Computed values

* Pb4SnSe4Te in R-3m: HSE06 theoretical smallest valence-to-conduction band gap at the same k-point 0.654 eV; vs lab value: Pb4SnSe4Te (alloy, Fm-3m): band gap 0.14 eV (300 K, handbook value)
* tantalum aluminum carbide Ta₂AlC in R3m: r2SCAN+D3(BJ)-ATM+SOC (remark: doubtful: it includes the strain energy of another functional's geometry) heat of formation -0.61 eV atom⁻¹
* francium copper sulfide FrCu₃S₂ in P3̄m1, neutral copper self-interstitial (Cuᵢ), 36-atom cell, from the pure elements: r2SCAN defect formation energy 2.28 eV
* HfTi2Al4 in I4/mmm: SOGGA volume 16.6 A^3/atom
* Mg-Pd-In compound Mg₂Pd₂In₃ in C2/m: r2SCAN+SOC (remark: doubtful: it includes the strain energy of another functional's geometry) heat of formation -0.47 eV atom⁻¹
* rubidium carbide RbC in Pnma: AM05 theoretical band-gap energy 3.60 eV
* gold rhodium oxide AuRhO₂ in P6₃/mmc: HSE06 theoretical smallest valence-to-conduction band gap at the same k-point 2.533 eV
* Ti-Pd-Pt compound Ti₄Pd₃Pt in Fmm2: mBEEF (remark: doubtful: it includes the strain energy of another functional's geometry) heat of formation -0.76 eV atom⁻¹
* WSSe in P6̄m2, bismuth incorporated on the selenium sublattice (BiSe), 12.5% Bi: LDA (remark: doubtful) total spin moment per cell 0.035 μB, highest spin magnetic moment among all atomic sites 0.005 μB
* Mg4Ag3In in P4/mmm, neutral In vacancy, 64-atom cell: HISS electronic density of states near the Fermi level (within about 0.4 eV) 0.221 states/eV per atom
* Ba-Ag-Bi compound BaAgBi in P6̄m2, (112̄0) surface, 9.7 Å film: vdW-DF2 electronic density of states near the Fermi level (within about 0.2 eV) 0.157 states/eV per atom
* InGa₂V₃C₃Ge₃, atomically thin sheet: MS2 (remark: doubtful) E_vac − EF 4.10 eV
* Ti₂W₅C₃N₄ in P3m1, oxygen incorporated on the nitrogen sublattice (ON) (site 3 of 4), 25% O: r2SCAN+SOC electronic density of states near the Fermi level (within about 0.4 eV) 0.365 states/eV per atom
* TiIrAu in C2/m: PBEsol electronic density of states near the Fermi level (within about 0.4 eV) 0.608 states/eV per atom
* Y-Ru-Ga compound YRuGa in P6̄m2, neutral vacant yttrium site (VY), 36-atom cell, from the pure elements: SevenNet-l3i5 (machine-learned potential) defect formation energy 2.23 eV
* (110) zinc-blende boron phosphide surface, 4.8 Å film: r2SCAN+rVV10 (remark: doubtful: it includes the strain energy of another functional's geometry) surface formation energy 2.34 J/m²
* Y-Au-Al compound YAu₈Al₂ in C2/m, zirconium incorporated on the yttrium sublattice (ZrY), 1 in 4: HSE06 electronic density of states near the Fermi level (within about 0.4 eV) 0.235 states/eV per atom
* Ca2MoO5 in C2, (100) surface, 4.3 Å film: r2SCAN surface formation energy 1.40 J/m²
* calcium nickel antimonide CaNi₄Sb₂ in I4/mcm, (100) surface, 7.6 Å film: r2SCAN+rVV10 E_vac − EF 4.48 eV
* silver telluride Ag₃Te in C2/m, neutral vacant silver site (VAg) (site 2 of 3), 32-atom cell, Te-rich: r2SCAN (remark: doubtful: it includes the strain energy of another functional's geometry) defect formation energy -0.54 eV
* Ga2TeS, neutral Ga vacancy (next to 1 Ga, 2 S and 1 Te) in a sheet, 32-atom cell: PBEsol (remark: doubtful) E_vac − EF 5.55 eV
* Ni-Cu-Al compound NiCu₂Al in R3m, (112̄0) surface, 3.9 Å film: HSE06 E_vac − EF 4.35 eV
* Pb₅SnS₄Se₂ in P3̄m1: PBEsol (remark: without LO-TO splitting) highest Γ-point phonon frequency 226 1/cm
* Ni3Au2CuSn6 in P-31m, (11-20) surface, 10.6 Å film: SCAN+rVV10 electronic density of states near the Fermi level (within about 0.2 eV) 0.569 states/eV per atom
* V3C2 in Cmcm, (010) surface, 13.9 Å film: HSE06 (remark: doubtful: it includes the strain energy of another functional's geometry) surface formation energy 4.05 J/m²
* Ag2AuSn in P4/mmm, neutral Sn vacancy, 32-atom cell: r2SCAN mean outward displacement of first-shell atoms from the defect site -0.065 Å, maximum displacement of a host atom from its unrelaxed position 0.067 Å
* ordered Hf₀.₈Zr₀.₂S₂ in C2/m, arsenic incorporated on the sulfur sublattice (AsS) (site 1 of 5), 5% As: HSE06+D3(BJ) theoretical largest gap near EF 0.800 eV, theoretical energy of the lowest unoccupied state relative to the highest occupied state 0.000 eV, total spin moment per cell 1 μB, highest spin magnetic moment among all atomic sites 0.284 μB
* Nb-Mn-Ir-Al compound NbMnIrAl in F4̄3m: PBEsol lowest optical phonon frequency at Γ (imaginary shown as negative) 198.1 1/cm
* Hg₄BiS₂Cl₅ in P2₁: PBEsol theoretical largest gap near EF 2.402 eV, theoretical energy of the lowest unoccupied state relative to the highest occupied state 2.402 eV; vs lab value: band gap 2.52 eV (powder, diffuse reflectance)
* Pb₄Sn₄S₂Te₃Se₃ in P2/m: PET-MAD-S 1.6 (machine-learned potential) bulk modulus 45 GPa
* CuAl2-type Ta2Ni in I4/mcm, (100) surface, 12.3 Å film: PBEsol surface formation energy 3.07 J/m²
* Zr-Mn-Rh compound ZrMnRh₂ in Fm3̄m, (110) surface, 8.9 Å film: SevenNet-0 (machine-learned potential) surface formation energy 1.44 J/m²